Computed values

## RhNiF$_6$ (No. 148), cell parameters taken from ZnRhF$_6$
r²SCAN results
maximum local spin moment: 1.802 μ_B

## TaSi$_2$ (tantalum disilicide) (No. 63)
HSE06 results
cell volume per atom: 14.9 Å3/atom
observed: TaSi2 (P6422): volume 14.47 Å³/atom (diffraction)

## LiAg$_5$ (No. 47)
PBEsol results
B$_0$: 95 GPa

## BaSe$_2$S (No. 9)
r²SCAN results
remark: doubtful: it relaxed to a cell whose proportions differ from the given one's by over 8%
average electron effective mass: 1.59 m_0

## Sc3SbGa4O12 (P2)
MACE-MPA-0+D3(BJ) (machine-learned potential) results
θ$_D$ from the mean sound velocity: 468.8 K

## InGa4P5 (Imm2)
HSEsol results
cell volume per atom: 20.9 Å3/atom

## Sn$_2$AsSe (No. 166)
optB86b-vdW results
E$_{form}$: -0.26 eV per atom

## Zn$_4$MoHf (No. 216)
r²SCAN results
λ: 0.234
electronic MFP λ$_e$ (T = 300 K): 6.375 nm

## Cu$_3$Pt (No. 194)
HSE06 results
theoretical energy gap: 0.00 eV
observed: Cu3Pt (disordered fcc (A1), Fm-3m): band gap 0 eV (metallic, no gap)

## BaSiO$_3$ (barium metasilicate) (No. 166), uniaxial [1-100] strain of -1.5%
M05-2X results
theoretical smallest valence-to-conduction band gap at the same k-point: 9.486 eV

## BaSrSbCl (R3m)
HSE06 results
average electron effective mass: 0.44 m_0

## Al$_2$ZrSr$_2$BaO$_9$ (No. 164), +1% biaxial strain in (0001), no Poisson relaxation
PBEsol results
theoretical energy gap: 0.00 eV

## AlNiMoW (No. 216)
LDA results
E$_{form}$: -0.02 eV per atom

## MoCu3 (P63/mmc)
BEEF-vdW results
E$_{form}$: 0.36 eV per atom

## Mo$_3$CrNb$_2$ (No. 166)
r2SCAN+rVV10 results
theoretical energy gap: 0.00 eV

## Rb$_2$Mg$_2$AsBi (No. 99)
PBEsol results
theoretical energy gap: 0.52 eV

## C (R-3m)
vdW-DF-C09 results
frequency of the lowest Γ-point optical mode (negative values denote imaginary frequencies): 24.47 cm-1

## HgCd$_2$ZnS$_4$ (No. 111)
r²SCAN results
cell volume per atom: 23.9 Å3/atom

## V$_2$WTaC$_4$ (No. 156)
PET-OMat-S (machine-learned potential) results
remark: without LO-TO splitting
top zone-centre optical mode: 728 cm-1

## In$_3$PTe$_2$ (No. 139)
HSE06 results
cell volume per atom: 26.9 Å3/atom

## SnAgSb (No. 216), uniaxial [001] strain of +0.75%
vdW-DF2 results
remark: without LO-TO splitting
top zone-centre optical mode: 83 cm-1

## AgYTe$_2$ (No. 12)
PET-OMAD-S (machine-learned potential) results
B$_0$: 53 GPa

## BiYLi$_2$Te$_4$ (No. 10)
rMS-RPBEl results
hole effective mass (harmonic mean over directions): 0.285 m_0

## ZnSiAs2 (R3m)
r²SCAN results
cell volume per atom: 21.8 Å3/atom

## Ca$_2$N$_2$S (No. 15), uniaxial [010] strain of +0.8%
TASK results
theoretical energy gap: 0.00 eV

## PtCa$_4$ (No. 221)
LDA results
remark: doubtful: it includes the strain energy of another functional's geometry
E$_{form}$: -0.41 eV per atom

## triclinic CaGe$_2$O$_5$
HSE06 results
cell volume per atom: 11.4 Å3/atom
observed: volume 11.35 Å³/atom (diffraction)

## LaY3 (P-6m2)
rev-vdW-DF2 results
theoretical energy gap: 0.00 eV

## Pd4CuIn (P3m1)
HSEsol results
remark: doubtful
maximum local spin moment: 0.448 μ_B

## 2H-MoTe2 (P63/mmc)
HSE12s results
theoretical energy gap: 1.02 eV
observed: band gap 0.88 eV (2H, 300 K, infrared measurement at ambient conditions)

## HfMoGe2 (Imm2)
r2SCAN+SOC results
cell volume per atom: 18.1 Å3/atom

## V3Ru (Pm-3n), on the lattice of V3Co
r²SCAN results
λ: 0.505
electronic MFP λ$_e$ (T = 300 K): 3.918 nm